* Cu₃Ag (P-6m2): HISS volume 13.7 Å³/atom
* KRbMg3GeP4 (P2), +1.2% uniaxial strain along [001]: r²SCAN volume 25.4 Å³/atom
* Cu₂CoCrO₄ (C2/m): PET-OMat-S (machine-learned potential) shear modulus (Hill average) 58.03 GPa, Young's modulus (Hill average) 154.3 GPa, Poisson's ratio (Hill average) 0.330, longitudinal speed of sound in a polycrystal 6.264 km/s, transverse speed of sound in a polycrystal 3.158 km/s, elastic Debye temperature 477.3 K
* iridium monoboride (P6₃/mmc): r²SCAN (remark: without LO-TO splitting) highest zone-center phonon frequency 639 cm-1
* Pt₂Rh₃Al₅ (P4/mmm): rSCAN density of states within about 0.2 eV of the Fermi level 0.398 states/eV per atom
* Ti₃TaAl₄ (C2/m): GGA-PBEsol lowest optical phonon at the zone centre (negative if imaginary) 124.7 cm⁻¹, electron-phonon coupling constant λ 0.464, electrons' mean free path at 300 K 5.381 nm
* La4Ti3O12 (R-3): HSE theoretical band gap 4.57 eV; vs experiment: band gap 3.95 eV (powder, diffuse reflectance onset)
* VWSb₄ (Cm): PET-OMAD-S (machine-learned potential) formation energy 0.02 eV/atom
* RuCu₂Al (Pmmm): GGA-PBEsol bulk modulus 191 GPa
* Au₂GaBS₄ (I-4): PET-OMat-S (machine-learned potential) volume 18.9 Å³/atom
* Na₂KAt₃ (P-3m1): r²SCAN hole mass (harmonic mean over directions) 0.771 m_e
* Sn₂Bi₂STe₄ (P-3m1): DFT-LDA (remark: doubtful: it includes the strain energy of another functional's geometry) formation energy -0.27 eV/atom
* NaLaIn₂Cl₆ (R3): r²SCAN+SOC hole mass (harmonic mean over directions) 3.418 m_e
* MoP (P-6m2): PET-OMAD-S (machine-learned potential) volume 14.1 Å³/atom; vs experiment: volume 14.35 Å³/atom (diffraction)
* LaYCuGe (Amm2): HSE density of states within about 0.2 eV of the Fermi level 0.769 states/eV per atom, mean Fermi velocity 2.824 10⁵ m/s, shear modulus (Hill average) 32.54 GPa, Young's modulus (Hill average) 82.71 GPa, Poisson's ratio (Hill average) 0.271, longitudinal speed of sound in a polycrystal 4.134 km/s
* strontium molybdate (Cmcm): MN12-SX theoretical band gap 5.64 eV